Simulation summary

* tetragonal LaVO4 (I41/amd): HSE06 theoretical least direct gap 4.61 eV, theoretical band gap with spin-orbit coupling 4.58 eV; vs observed: LaVO4 (monoclinic monazite, P21/c): band gap = 3.5 eV (powder)
* scheelite-type SrMoO4 (I41/a): rev-vdW-DF2 net magnetic moment 0.00 μB/atom
* Y5PdTe4 (Cmcm): r²SCAN density 6.30 g/cm³, energy above competing phases 31 meV/atom, cohesive energy 4.78 eV/atom, states at Fermi level 0.58 per eV per atom
* MgPtAl2 (Cmcm), element: Pt: PET-MAD, harmonic, on a structure that the potential relaxed and DFT didn't lowest optical phonon at Γ (negative if imaginary) by a learned potential 84 cm⁻¹, highest phonon at Γ without the LO shift by a learned potential 310 cm⁻¹, lowest phonon among the waves that double the cell (negative if imaginary) by a learned potential 52 cm⁻¹, most imaginary phonon (negative, or 0 if there is none) by a learned potential 0 cm⁻¹, top of the phonon spectrum by a learned potential 327 cm⁻¹, mean phonon frequency by a learned potential 200 cm⁻¹
* BiInSe3 (P21/m): HSE06+D3 theoretical least direct gap 0.91 eV, density 7.23 g/cm³, energy above competing phases -3 meV/atom
* CsIF (I4/mmm): r2SCAN+rVV10 formation energy -1.97 eV/atom
* ErNb4C5 (P63/mmc): r²SCAN shear modulus 180 GPa, Young's modulus 441 GPa
* Mg3ZnO4 (I4/mmm): r²SCAN mean electron effective mass 0.34 m_e
* ScMo2 (Fd-3m): r²SCAN net magnetic moment 0.00 μB/atom
* AsSI (P21/c): HSE06 theoretical band gap 2.64 eV
* Ba2Nb3O7 (P4/mmm): r²SCAN net magnetic moment 0.00 μB/atom
* Ba2NH (R-3m): HSE06 theoretical band gap 1.99 eV
* Sr3Cu2(CN2)N2 (P-4m2), temperature: 300: Boltzmann equation in PET-MAD, on a structure that the potential relaxed and DFT didn't share of the lattice thermal conductivity that is tunnelling between modes at 300 K by the Boltzmann equation in a learned potential 12 %, share of the heat-carrying phonons' scattering that is by four-phonon collisions at 300 K by the Boltzmann equation in a learned potential 29 %, free path beyond which half of the heat is carried at 300 K by the Boltzmann equation in a learned potential 7.1 nm
* RbKSiO3 (P21): PBEsol formation energy -2.34 eV/atom
* BaPtN (Cmcm): r²SCAN volume 23.1 Å³/atom
* o-MAX ScMo2AlC2: r²SCAN formation energy -0.43 eV/atom
* Ba2Pd4Sb2Te (P-3m1): r²SCAN mean absorption of a small sphere in water from 700 to 1350 nm 9.4 μm² per μm³, mean absorption of a small sphere in water from 400 to 700 nm 24.2 μm² per μm³
* NaAs4O6Br (P-31m): HSE06 theoretical band gap 4.15 eV
* BaCaAs2O7 (C2): r2SCAN+rVV10 volume 15.8 Å³/atom
* As8O13 (R-3m): r2SCAN+D4 formation energy -1.26 eV/atom
* RbKPt (F-43m): HSE06 theoretical band gap 2.33 eV
* Ac4Bi3Po (I4/mmm): PBEsol with the coupling to phonons Sommerfeld coefficient γ 6.74 mJ/(mol K²)
* Na2TmTl5 (P4/mmm): r²SCAN formation energy -0.17 eV/atom
* Rb2S2 (Immm): DD-r2SCANH with spin-orbit coupling excess of the least direct gap over the band gap by DD-r2SCANH 0.22 eV
* NaScS2 (P63/mmc), temperature: 300, bands: hse06, carriers: holes, doping: 19: phonons at Γ and the response to a field (r2SCAN) static permittivity, as AMSET was given it 14.4, polar phonon's effective energy 43 meV
* LaPd5 (Cmmm): anisotropic Eliashberg theory in PBEsol superconducting temperature by anisotropic Eliashberg theory 0.0 K
* AgNbS2 (P63/mmc): r²SCAN theoretical band gap 0.00 eV
* CaPd2I6 (C2/m): r2SCAN, of the electrons alone, at long wavelengths birefringence 1.048, refractive index 2.639
* Sr3Co(CN)3 (P63/m), temperature: 300: Boltzmann equation in r2SCAN mean lattice thermal conductivity at 300 K by the Boltzmann equation in r2SCAN 2.29 W/(m K)
* anatase-type TaON: HSE06+D3 formation energy -1.92 eV/atom
* CsSrBiO3 (P63mc): r²SCAN net magnetic moment 0.00 μB/atom
* Sr2CuZnSi2 (P-6m2): PBEsol phonon-limited resistivity at 300 K along the best direction 12.51 μΩ cm, ratio of the highest to the lowest resistivity by direction 283.23, phonon-limited resistivity at 77 K by Ziman's formula 2.42 μΩ cm, rise of the phonon-limited resistivity with temperature at 300 K 0.38 % per K, Drude lifetime of the electrons at 300 K 20.2 fs, plasma energy in PBEsol 3.60 eV